First-principles data

PBE+D3(BJ) predicts that 2H-SiC (P63mc) (+2% biaxial strain in the (0001) plane) has an average high-frequency dielectric constant of 7.170. Experiment gives unstrained SiC (P63mc) an electronic permittivity of 6.84 (along c, long-wavelength limit of Cauchy fit to measured indices). HSE06@PBE gives KAlO2 (Fd-3m) (on the lattice of RbAlO2) a calculated direct gap E<sub>g</sub>,dir of 4.548 eV. DFT (PBEsol) predicts that In3AlN2Sb2 (Cmm2) has an average volume per atom of 22.1 Å³/atom. r2SCAN meta-GGA predicts that a sheet of ScBiSb2Te6 (+1% biaxial strain in its plane) (remark: doubtful) has a valence band maximum below the vacuum level of 5.01 eV. RPBE predicts that hexagonal HfMoN<sub>2</sub> (P-6m2, #187) (+1% biaxial strain in the (11-20) plane) has a density of states within about 0.2 eV of the Fermi energy of 0.640 states/eV per atom, a strain energy of 3.165 meV/atom and a mean in-plane normal stress in the tension-positive convention of 4.606 GPa. PET-OMat-S (machine-learned potential) gives tetragonal Fe<sub>13</sub>Pt<sub>3</sub> (P4/mmm, #123) an average volume per atom of 12.7 Å³/atom. DFT (PBE) gives orthorhombic Mg<sub>2</sub>Hg<sub>3</sub>SeTe<sub>4</sub> (Imm2, #44) an average volume per atom of 33.9 Å³/atom. MACE-MPA-0 (machine-learned potential) predicts that trigonal GaAlNP (P3m1, #156) has a minimum optical phonon frequency ω<sub>min</sub> at the Γ point (imaginary modes negative) of 137.3 1/cm.